First-principles data

When a Cd3Te2S(11-20) slab (P3m1) is calculated with r2SCAN+rVV10, the semilocal electron affinity is 4.83 eV and the semilocal ionisation energy is 5.38 eV.
We ran r2SCAN+rVV10 on a TlPO4(112) slab (Cmcm) and found that its semilocal electron affinity is 6.95 eV and its semilocal ionisation energy is 8.41 eV.
We ran r2SCAN+rVV10 on an ordered Hg0.25Cd0.75Se(100) slab (P-43m) and found that its semilocal electron affinity is 5.06 eV and its semilocal ionisation energy is 5.62 eV.
We ran r2SCAN+rVV10 on the (100) surface of GaAlN2 (Pna21) and found that its semilocal electron affinity is 2.62 eV and its semilocal ionisation energy is 6.21 eV.
We ran DFT (r2SCAN) on an Ac3CoO6(110) slab (Cmc2_1) (remark: about 0.7 eV more on a face of like energy) and found that its semilocal electron affinity is 2.27 eV and its semilocal ionisation energy is 3.15 eV.
We ran r2SCAN+rVV10 on a TlSmS2(0001) slab (R-3m) (remark: 4f levels left out) and found that its semilocal electron affinity is 2.36 eV and its semilocal ionisation energy is 4.13 eV.
We ran DFT (r2SCAN) on a Sr3Ga2O6(001) slab (I4/mmm) and found that its semilocal electron affinity is 2.42 eV and its semilocal ionisation energy is 4.21 eV.
We ran r2SCAN+rVV10 on the (010) surface of CsYHgSe3 (Cmcm) (remark: about 2.3 eV more on a face of like energy) and found that its semilocal electron affinity is 1.20 eV and its semilocal ionisation energy is 3.09 eV.
When the (001) surface of InSbTe (Pnma) is calculated with r2SCAN+rVV10, the semilocal electron affinity is 4.41 eV and the semilocal ionisation energy is 5.16 eV.
When a trirutile Cr2TeO6(110) slab is calculated with r2SCAN+rVV10, the semilocal electron affinity is 4.80 eV and the semilocal ionisation energy is 6.53 eV.
We ran r2SCAN+rVV10 on the (100) surface of KAlF4 (P21/m) (remark: about 1.2 eV more on a face of like energy) and found that its semilocal electron affinity is -0.94 eV and its semilocal ionisation energy is 7.05 eV.
We ran r2SCAN+rVV10 on a double perovskite Sr2CaTeO6(001) slab (remark: from the mean of two faces 1.0 eV apart; about 1.5 eV less on a face of like energy) and found that its semilocal electron affinity is 1.09 eV and its semilocal ionisation energy is 5.47 eV.
We ran r2SCAN+rVV10 on the (010) surface of wolframite-type ScTaO4 (P2/c) and found that its semilocal electron affinity is 2.77 eV and its semilocal ionisation energy is 7.44 eV.
As measured, GaSe (P-6m2) has an ionisation energy of 5.4 eV (ultraviolet photoemission in ultrahigh vacuum). As measured, GaSe (phase not stated) has an electron affinity of 3.35 eV. We ran r2SCAN+rVV10 on a β-GaSe(0001) slab (P6_3/mmc) and found that its semilocal electron affinity is 3.85 eV and its semilocal ionisation energy is 5.13 eV.
We ran r2SCAN+rVV10 on a Zn2VN3(100) slab (Cmc2_1) and found that its semilocal electron affinity is 4.10 eV and its semilocal ionisation energy is 5.55 eV.
When a Ca4N2S(130) slab (Cmcm) is calculated with r2SCAN+rVV10, the semilocal electron affinity is 1.91 eV and the semilocal ionisation energy is 3.25 eV.
We ran r2SCAN+rVV10 on a BaSm2Te4(100) slab (Pnma) (remark: 4f levels left out) and found that its semilocal electron affinity is 3.30 eV and its semilocal ionisation energy is 4.32 eV.
We ran DFT (r2SCAN) on the (11-1) surface of Gd2Mo3O12 (C2/c) (remark: about 0.7 eV less on a face of like energy) and found that its semilocal electron affinity is 5.13 eV and its semilocal ionisation energy is 8.76 eV.
When a Be2SnSiAs4(110) slab (I-4) is calculated with r2SCAN+rVV10, the semilocal electron affinity is 4.30 eV and the semilocal ionisation energy is 5.21 eV.
When an Ag2Ga2TeSe3(11-1) slab (C2) is calculated with r2SCAN+rVV10, the semilocal electron affinity is 4.57 eV and the semilocal ionisation energy is 5.47 eV.
When the (110) surface of NbCoSn (F-43m) is calculated with r2SCAN+rVV10, the semilocal electron affinity is 3.68 eV and the semilocal ionisation energy is 4.84 eV.
When a Ba2MgGe2O7(001) slab (P-42_1m) is calculated with r2SCAN+rVV10 (remark: about 3.0 eV more on a face of like energy), the semilocal electron affinity is -0.68 eV and the semilocal ionisation energy is 3.65 eV.
We ran r2SCAN+rVV10 on the (11-2) surface of Ag2ZnSiSe3S (Cm) (remark: about 0.9 eV more on a face of like energy) and found that its semilocal electron affinity is 4.27 eV and its semilocal ionisation energy is 5.32 eV.
When a RbNa(OH)2(100) slab (I4/mcm) is calculated with r2SCAN+rVV10, the semilocal electron affinity is 0.70 eV and the semilocal ionisation energy is 5.01 eV.